As measured, CaBr2 (Pnnm) has a = 6.584, b = 6.871, c = 4.342 Å (diffraction, on the paper's own axes) and a density of 3.353 g/cm³ (given as specific gravity). With r²SCAN, we obtain for CaCl2-type CaBr2 (Pnnm) a unit-cell parameter a of 6.587 Å, a lattice constant b of 6.936 Å, a unit cell dimension c of 4.343 Å, a density of 3.345 g/cm³, a ⟨d_NN⟩ of 2.900 Å and a mean bond length at the Br site for 3-fold coordination of 2.906 Å.
With GGA-PBE, we obtain for an Al dopant on a Zn site (site 1 of 5) in monoclinic ordered ZnSe₀.₄Te₀.₆ (Cm) (1 in 15) a unit-cell parameter a of 7.415 Å, a lattice constant b of 4.271 Å, a unit cell dimension c of 17.45 Å, a ⟨d⟩ from the doped site to its 4 NNs of 2.679 Å and a relative change in volume per atom of 1.472 %.
Calculations on a Fe dopant on a W site (site 1 of 2) in orthorhombic ordered W₀.₇₅Mo₀.₂₅Si₂ (Cmmm) (1 in 9) with r²SCAN yield a unit-cell parameter a of 4.532 Å, a lattice constant b of 7.790 Å, a unit cell dimension c of 9.060 Å, a ⟨d⟩ from the doped site to its 10 NNs of 2.578 Å and a relative change in volume per atom of -0.680 %.
Calculations on a Bi dopant on a Si site (next to 4 Si) in rhombohedral ordered Sn₀.₂₅Si₀.₇₅ (R3m) (4.76% Bi) with GGA-PBEsol yield a unit-cell parameter a of 4.091 Å, a unit cell dimension c of 19.89 Å, a ⟨d⟩ from the doped site to its 4 NNs of 2.737 Å and a relative change in volume per atom of 2.943 %.
Calculations on a Pb dopant on a Li site in rhombohedral lithium metaniobate (R3c) (1 in 8) with GGA-PBE yield a unit-cell parameter a of 5.335 Å, a unit cell dimension c of 13.95 Å, a ⟨d⟩ from the doped site to its 6 NNs of 2.522 Å and a relative change in volume per atom of 5.424 %.
With GGA-PBE, we obtain for trigonal Mg₁₂Zn₁₂S₁₁ClSe₁₂ (P3m1) a unit-cell parameter a of 8.133 Å and a unit cell dimension c of 19.91 Å.
Calculations on a P dopant on a S site in hexagonal Hf₂N₂S (P6₃/mmc) (1 in 6) with GGA-PBEsol yield a unit-cell parameter a of 3.555 Å, a unit cell dimension c of 12.67 Å, a ⟨d⟩ from the doped site to its 12 NNs of 2.930 Å and a relative change in volume per atom of 0.198 %.
Calculations on trigonal Al₆PAs₄Sb (P3m1) with GGA-PBE yield a unit-cell parameter a of 4.084 Å and a unit cell dimension c of 20.03 Å.